First-principles data

Task: estimate the PBE0-1/3 result for Hg₂ZnS₂Se (Cm, monoclinic).
Answer: calculated widest gap near the Fermi level 1.928 eV and calculated gap between filled and empty levels 1.928 eV

Task: estimate the LC-ωPBE result for K2MnHgCl6 (P-1) (remark: not the ground state).
Answer: calculated widest gap near the Fermi level 7.315 eV, calculated gap between filled and empty levels 7.315 eV and largest spin moment on one atom 4.557 μB

Q: What does DFT-r2SCAN give for the Ga_In defect in InAl₅As₆ (C2, monoclinic) (1-in-4 replacement)?
A: The calculated widest gap near the Fermi level is 1.805 eV and the calculated gap between filled and empty levels is 1.805 eV.

Task: estimate the DFT-r2SCAN result for the Hf_Ca defect (6-fold site) in Ca₄IrO₆ (R-3c, rhombohedral) (1-in-16 replacement).
Answer: calculated widest gap near the Fermi level 2.802 eV and calculated gap between filled and empty levels 0.000 eV

Q: What does RS-DDH give for the V_In× defect (site 1 of 2) in RbScIn₂Cl₆ (R3, rhombohedral) (30 atoms per supercell)?
A: The calculated widest gap near the Fermi level is 2.216 eV, the calculated gap between filled and empty levels is 2.193 eV, the net spin moment of the cell is 1 μB and the largest spin moment on one atom is 0.396 μB.

Q: What does DFT-PBEsol give for SrVSi2O7 (Cmcm) (remark: doubtful)?
A: The calculated widest gap near the Fermi level is 2.394 eV.

Task: estimate the DFT-r2SCAN result for the Zn_Al defect in Sc₄InAl₂N₇ (R-3m, rhombohedral) (16.7% Zn doping).
Answer: calculated widest gap near the Fermi level 1.248 eV and calculated gap between filled and empty levels 0.000 eV

Task: estimate the DFT-HSE06 result for the Fe_Mn defect in Cs₂MnCl₄ (C2/m, monoclinic) (1-in-4 replacement) (remark: doubtful).
Answer: calculated widest gap near the Fermi level 3.759 eV

Task: estimate the r²SCAN+D3(BJ) result for ordered In₀.₃₇₅Ga₀.₁₂₅Al₀.₅P (P3m1, trigonal).
Answer: calculated widest gap near the Fermi level 1.264 eV and calculated gap between filled and empty levels 1.264 eV

Q: What does DSH give for the Ta_Nb defect in SnNb₂O₆ (C2/c, monoclinic) (1-in-8 replacement)?
A: The calculated widest gap near the Fermi level is 2.981 eV and the calculated gap between filled and empty levels is 2.981 eV.
Experimentally, undoped SnNb2O6 (C2/c) has a band gap of 2.3 eV.

Q: What does PBE0 give for the Se_Te defect (next to 4 Hg) in Mg₃Hg₂ZnTe₆ (P3m1, trigonal) (1-in-18 replacement)?
A: The calculated widest gap near the Fermi level is 1.639 eV and the calculated gap between filled and empty levels is 1.639 eV.

Q: What does HISS give for the P_O defect in Sr₃CaIrO₆ (R-3c, rhombohedral) (1-in-24 replacement)?
A: The calculated widest gap near the Fermi level is 2.020 eV, the calculated gap between filled and empty levels is 1.772 eV, the net spin moment of the cell is 3 μB and the largest spin moment on one atom is 0.625 μB.